DFT results

At the r2SCAN meta-GGA level, Ru₇Pt (Fmm2, orthorhombic) (+1% uniaxial strain along [010]) shows an average DOS within approximately ±0.2 eV of the Fermi level of 0.862 states/eV per atom, a strain energy of 2.414 meV atom⁻¹ and a uniaxial stress σ (positive in tension) of 5.673 GPa.
At the HISS level, Ti4W5 (I4/mmm) shows an average DOS within approximately ±0.2 eV of the Fermi level of 0.814 states/eV per atom.
At the WC level, AuAl8 (I4/mmm) (-0.75% biaxial strain in the (100) plane) shows an average DOS within approximately ±0.2 eV of the Fermi level of 0.328 states/eV per atom.
According to GGA-PBEsol, Yb₂PdAuSb₂ (P4̄m2, tetragonal) (remark: doubtful: the average over energy may be far from the value at the Fermi level itself, and can even change the other way) has an average DOS within approximately ±0.2 eV of the Fermi level of 7.107 states/eV per atom.
Measurements on unstrained MnPtSn (cubic half-Heusler, F-43m) find an ordered moment of 3.52 μB (for Mn, 2 K, powder neutron diffraction). At the DFT-LDA level, MnPtSn (F4̄3m, cubic) (on the lattice of UPtSn) shows an average DOS within approximately ±0.2 eV of the Fermi level of 0.784 states/eV per atom, a Fermi velocity averaged over the Fermi surface of 4.781 10⁵ m/s, a spin polarisation near the Fermi level of -32.68 % and a largest atomic spin magnetic moment of 3.992 Bohr magnetons.
According to SOGGA11, MgScSi₆ (P4/mmm, tetragonal) (on the lattice of MgScGa6) has an average DOS within approximately ±0.2 eV of the Fermi level of 0.377 states/eV per atom.
At the DFT-LDA level, Zn₃SiO (Imma, orthorhombic) shows an average DOS within approximately ±0.2 eV of the Fermi level of 0.176 states/eV per atom.
According to HSE06 hybrid DFT, Be₂PbS₃ (P3̄m1, trigonal) has an average DOS within approximately ±0.2 eV of the Fermi level of 0.041 states/eV per atom.
According to r2SCAN meta-GGA, Co₃Ag₃Sn₂ (P4̄m2, tetragonal) has an average DOS within approximately ±0.2 eV of the Fermi level of 0.364 states/eV per atom, a spin polarisation near the Fermi level of -27.68 % and a largest atomic spin magnetic moment of 1.964 Bohr magnetons.
According to rev-vdW-DF2, MgHg₂ZnO₄ (Pmm2, orthorhombic) (on the lattice of MgCd2ZnO4) has an average DOS within approximately ±0.2 eV of the Fermi level of 0.145 states/eV per atom.
According to GGA-PBEsol, PdNi₅ (C2/m, monoclinic) has an average DOS within approximately ±0.2 eV of the Fermi level of 1.665 states/eV per atom, a spin polarisation near the Fermi level of -80.18 % and a largest atomic spin magnetic moment of 0.679 Bohr magnetons.
At the HSE06 hybrid DFT level, Ca₃Cd₂Ge₄ (C2/m, monoclinic) shows an average DOS within approximately ±0.2 eV of the Fermi level of 0.137 states/eV per atom.
According to DFT-LDA, TaMoRu₃Co₃ (P4̄m2, tetragonal) (+2.25% shear strain between [100] and [001]) has an average DOS within approximately ±0.2 eV of the Fermi level of 0.952 states/eV per atom, a strain energy of 4.202 meV atom⁻¹ and a tangential stress of 4.622 GPa.
At the HSE06 hybrid DFT level, In₃Sb₂As (I4/mmm, tetragonal) shows an average DOS within approximately ±0.2 eV of the Fermi level of 0.487 states/eV per atom.
According to GGA-PBEsol, CoGaAl₂ (Cmcm, orthorhombic) (-3% biaxial strain in the (010) plane) has an average DOS within approximately ±0.2 eV of the Fermi level of 0.327 states/eV per atom, a strain energy of 15.73 meV atom⁻¹ and a direction-averaged in-plane stress σ_ip (positive for tension) of -6.417 GPa.
At the HSE06 hybrid DFT level, ScNiBi₂ (P4/nmm, tetragonal) shows an average DOS within approximately ±0.2 eV of the Fermi level of 0.387 states/eV per atom.
According to GGA-PBEsol, LuCu₂Si (Cmcm, orthorhombic) (-1% biaxial strain in the (100) plane) has an average DOS within approximately ±0.2 eV of the Fermi level of 0.437 states/eV per atom, a strain energy of 1.878 meV atom⁻¹ and a direction-averaged in-plane stress σ_ip (positive for tension) of -1.692 GPa.
At the LAK level, Ba₂CuO₂Cl₂ (I4/mmm, tetragonal) shows an average DOS within approximately ±0.2 eV of the Fermi level of 0.125 states/eV per atom.
According to GGA-PBEsol, LaNi₂Sb₂ (I4/mmm, tetragonal) has an average DOS within approximately ±0.2 eV of the Fermi level of 0.400 states/eV per atom.
At the AM05 level, Ti2InGa (P4/mmm) shows an average DOS within approximately ±0.2 eV of the Fermi level of 0.761 states/eV per atom and a Fermi velocity averaged over the Fermi surface of 3.272 10⁵ m/s.
According to r2SCAN meta-GGA, TaVPd (P4mm, tetragonal) (at 4.5 GPa) has an average DOS within approximately ±0.2 eV of the Fermi level of 0.850 states/eV per atom.
At the GGA-PBEsol level, Sn₂Zn₂SeTe₃ (I4/mmm, tetragonal) shows an average DOS within approximately ±0.2 eV of the Fermi level of 0.300 states/eV per atom.
According to r2SCAN meta-GGA, Mg₄IrPtAl₂ (P6̄m2, hexagonal) has an average DOS within approximately ±0.2 eV of the Fermi level of 0.422 states/eV per atom.
According to MS-B86bl, Bi₃Se₄ (R3̄m, rhombohedral) has an average DOS within approximately ±0.2 eV of the Fermi level of 0.384 states/eV per atom.
According to r2SCAN meta-GGA, Co₃Pd₅ (P4/mmm, tetragonal) (+3% biaxial strain in the (001) plane, other dimensions held) has an average DOS within approximately ±0.2 eV of the Fermi level of 0.796 states/eV per atom, a spin polarisation near the Fermi level of -65.40 %, a largest atomic spin magnetic moment of 2.271 Bohr magnetons, an orbital moment of the most magnetic element of 0.105 Bohr magnetons, a strain energy of 25.39 meV atom⁻¹ and a direction-averaged in-plane stress σ_ip (positive for tension) of 8.852 GPa.
According to HSE06 hybrid DFT, GaAl2C (P63/mmc) has an average DOS within approximately ±0.2 eV of the Fermi level of 0.123 states/eV per atom.
According to HSE12s, RhPd₃ (Pmmm, orthorhombic) (remark: doubtful) has an average DOS within approximately ±0.2 eV of the Fermi level of 0.419 states/eV per atom and a largest atomic spin magnetic moment of 1.743 Bohr magnetons.
According to HSE06 hybrid DFT, Mn₆FeGaO₂ (Fm3̄m, cubic) has an average DOS within approximately ±0.2 eV of the Fermi level of 0.344 states/eV per atom, a spin polarisation near the Fermi level of 7.05 % and a largest atomic spin magnetic moment of 3.965 Bohr magnetons.
At the r2SCAN meta-GGA level, LaCuAuGe₂ (I4̄m2, tetragonal) shows an average DOS within approximately ±0.2 eV of the Fermi level of 0.260 states/eV per atom.
According to AM05, Ni₃Ga (I4/mmm, tetragonal) (-1.5% uniaxial strain along [110]) (remark: doubtful: the average over energy may be far from the value at the Fermi level itself, and can even change the other way) has an average DOS within approximately ±0.2 eV of the Fermi level of 1.301 states/eV per atom.
According to DFT-LDA, BaZnGa2Al (I-4m2) has an average DOS within approximately ±0.2 eV of the Fermi level of 0.345 states/eV per atom.
At the GGA-PBEsol level, Hf3PdNi2 (P4/mmm) shows an average DOS within approximately ±0.2 eV of the Fermi level of 0.954 states/eV per atom, a Voigt–Reuss–Hill shear modulus of 36.63 GPa, a Young's modulus E in the Hill approximation of 102.3 GPa, an elastic modulus C11 of 195.5 GPa, an elastic modulus C12 of 141.5 GPa and an elastic modulus C13 of 150.8 GPa.